Calculated properties

At the DFT-LDA level, the (010) face of monoclinic Cs$_{2}$NH$_{5}$ (space group Cm) (10.9 Å film) shows a calculated E$_{g}$^dir of 2.495 eV.

According to r2SCAN meta-GGA, the (010) face of monoclinic Ba$_{2}$GeO$_{2}$S$_{2}$ (space group P2$_{1}$/m) (15.3 Å film) has a calculated E$_{g}$^dir of 3.532 eV.

According to HSE06+D3(BJ), Bi2Sb4S4Te5 (space group Cm) has a calculated E$_{g}$^dir of 0.391 eV and a hole effective mass (harmonic mean over directions) of 0.182 mₑ.

According to HSE06 hybrid DFT, a (010) thin film of Cs$_{2}$HOCl (about 9 Å thick (on the ordered crystal's own axes), with K for the outermost Cs) has a calculated E$_{g}$^dir of 4.698 eV.

According to HSE06 hybrid DFT, tetragonal Al$_{3}$B$_{2}$As$_{5}$ (space group I$\bar{4}$m2) has a calculated E$_{g}$^dir of 1.286 eV.

According to HSE06+D3(BJ), a two-dimensional (2D) nanosheet of monoclinic molybdenum rhenium sulfide (MoReS$_{4}$) (space group Pm) (2 layers) has a calculated E$_{g}$^dir of 1.186 eV and a hole effective mass (harmonic mean over directions) of 0.847 mₑ.

At the r2SCAN meta-GGA level, rhombohedral RbHS (rubidium hydrogen sulfide) (space group R3m) shows a calculated E$_{g}$^dir of 3.657 eV.

According to HSE06 hybrid DFT, the (010) face of monoclinic PbSnSTe (space group P2$_{1}$/m) (10.8 Å film) has a calculated E$_{g}$^dir of 1.162 eV.

At the BEEF-vdW level, the (010) face of orthorhombic BaMgF$_{4}$ (barium magnesium tetrafluoride) (space group Cmc2$_{1}$) (14.6 Å film) shows a calculated E$_{g}$^dir of 6.454 eV. In experiments on bulk BaMgF4 (Cmc21), the optical gap is 9.5 eV (absorption onset from transmission and excitation spectra).

According to HSE06 hybrid DFT, the (110) face of orthorhombic SnGe$_{2}$Se$_{2}$Te (space group Cmc2$_{1}$) (11.4 Å film) has a calculated E$_{g}$^dir of 1.468 eV.

According to HSE06 hybrid DFT, the (010) face of orthorhombic ordered Rb$_{0.5}$Na$_{2.5}$As (space group Immm) (4.5 Å film) has a calculated E$_{g}$^dir of 0.917 eV.

At the vdW-DF-cx level, SrZnO2 (space group Pna21) shows a calculated E$_{g}$^dir of 2.242 eV. In the lab, SrZnO2 (Pnma) shows a band gap of 3.95 eV (nanostructure, optical absorption edge).